Calculated properties

When HfPtSn (F-43m) is measured, the volume is 20.94 Å³/atom (diffraction). We ran vdW-DF2 on HfPtSn (F-43m) and found that its cell volume per atom is 23.3 Å³/atom. In experiments on CeIn3 (Pm-3m), the ordered moment is 0.65 μB (AuCu3 type, for Ce). We ran PBE on CeIn3 (Pm-3m) and found that its Ce spin magnetic moment ms is 0.80 μB.